{"compound": "CaSnS2", "space_group": "#123", "system": "under biaxial strain of -1.5% in the (001) plane", "method": "HSE", "atomic volume [A^3/atom]": 23.3}
{"compound": "GeSnSSe", "space_group": "#166", "method": "HSE", "atomic volume [A^3/atom]": 23.3}
{"compound": "Zr3NiN", "space_group": "Cmcm", "method": "optPBE-vdW", "atomic volume [A^3/atom]": 16.4}
{"compound": "CoAl2", "space_group": "#123", "method": "SevenNet-l3i5 (machine-learned potential)", "atomic volume [A^3/atom]": 14.9}
{"compound": "Ba4SrTe5", "space_group": "#166", "system": "uniaxially strained by +1.2% along [0001]", "method": "rev-vdW-DF2", "atomic volume [A^3/atom]": 42.2}
{"compound": "zinc-blende HgSe", "system": "uniaxially strained by -1.5% along [111]", "experiment": "unstrained HgSe (F-43m): volume = 28.15 Å³/atom (diffraction)", "method": "r²SCAN+rVV10", "atomic volume [A^3/atom]": 29.1}
{"compound": "YTl2InCl6", "space_group": "#146", "method": "GGA-PBEsol", "atomic volume [A^3/atom]": 32.7}
{"compound": "Sc2Se3", "space_group": "#62", "system": "under biaxial strain of +4.5% in the (001) plane", "method": "AM05", "atomic volume [A^3/atom]": 21.5}
{"compound": "Ti4NbMo3C4", "space_group": "#160", "method": "PET-MAD-S 1.6 (machine-learned potential)", "atomic volume [A^3/atom]": 12.8}
{"compound": "TiW3", "space_group": "P2/m", "method": "optB88-vdW", "atomic volume [A^3/atom]": 16.0}
{"compound": "ZnSnS3", "space_group": "R-3", "method": "rVV10", "atomic volume [A^3/atom]": 22.2}
{"compound": "In3GaAl2P2As4", "space_group": "#1", "method": "DFT-LDA", "atomic volume [A^3/atom]": 23.9}